First-principles data

spinel magnesium manganite (I41/amd)
functional: HSE06
calculated band gap: 3.23 eV

manganese tribromide (MnBr3) (P-31m)
functional: HSE06
calculated band gap: 0.00 eV

NaCrO3 (C2/c)
functional: PBE
calculated band gap: 0.35 eV

Cu2HgSCl2 (C2/m)
functional: HSE06
calculated band gap: 1.98 eV

Bi2ThO4Se (P4/mmm)
functional: HSE06
calculated band gap: 0.78 eV

Na4HgP2 (R-3m)
functional: DD-RSH-CAM with spin-orbit coupling
calculated band gap: 2.08 eV

calcium hexafluoroplatinate (CaPtF6) (R-3m)
functional: HSE06
calculated band gap: 4.86 eV

ScVGe (P4/nmm)
functional: PBEsol
calculated band gap: 0.00 eV

cesium hexafluorozirconate (Cs2ZrF6) (R-3m)
functional: HSE06
calculated band gap: 9.23 eV

YSiTe3 (P21/c)
functional: HSE06
calculated band gap: 1.87 eV

RbBaLaWO6 (R3)
functional: HSE06
calculated band gap: 4.04 eV

Hf4Ta2O13 (Ima2)
functional: r2SCAN
calculated band gap: 3.25 eV

LiEu2Pt3 (R-3m)
functional: r2SCAN
calculated band gap: 0.00 eV

K2Pd3S4 (Fmmm)
functional: r2SCAN+rVV10
calculated band gap: 1.11 eV

rhombohedral lanthanum oxyfluoride
functional: HSE06+D3
calculated band gap: 5.88 eV

double perovskite LiBa2ReO6 (Fm-3m)
functional: HSE06
calculated band gap: 3.25 eV

SrB2O3F2 (P31m)
functional: evGW0
calculated band gap: 11.18 eV

CsInCl3 (Fm-3m), start: r²SCAN
functional: GW (G₀W₀@r2SCAN)
calculated band gap: 3.07 eV
measured: CsInCl3 (charge-ordered distorted double perovskite, I4/m): optical gap = 2.9 eV (300 K, optical absorbance in diamond anvil cell)

Al3O4F (P-1)
functional: HSE06
calculated band gap: 8.26 eV

SrBe2P2 (P-3m1)
functional: HSE06
calculated band gap: 1.22 eV

BYNO (Ba2YNbO6) (Fm-3m)
functional: HSE06
calculated band gap: 4.55 eV
measured: band gap = 3.8 eV (powder, diffuse reflectance)

Pd5HgP (P4/mmm)
functional: r2SCAN
calculated band gap: 0.00 eV

BiPtBr (P213)
functional: HSE06
calculated band gap: 0.00 eV

Rb2AgBiI6 (P-3m1)
functional: HSE06
calculated band gap: 2.68 eV

TlAlI4 (P21/c)
functional: HSEsol
calculated band gap: 4.25 eV

ThMnPN (P4/nmm)
functional: r2SCAN+rVV10
calculated band gap: 0.79 eV

Li2MnN2 (P-3m1)
functional: r2SCAN+rVV10
calculated band gap: 1.22 eV

LuBiO2Cl2 (P4mm)
functional: HSE06
calculated band gap: 4.00 eV

Re2RuAl2 (I4/mmm)
functional: r2SCAN
calculated band gap: 0.00 eV

magnesium cobalt hydride (Mg2CoH5) (P4/nmm)
functional: r2SCAN
calculated band gap: 0.39 eV
measured: band gap = 2.0 eV (empty Mg p-states to valence band edge, X-ray absorption and emission)

Li3CuS2 (I-42d)
functional: HSE06
calculated band gap: 3.38 eV

ThMgSn (I4/mmm)
functional: r2SCAN
calculated band gap: 0.00 eV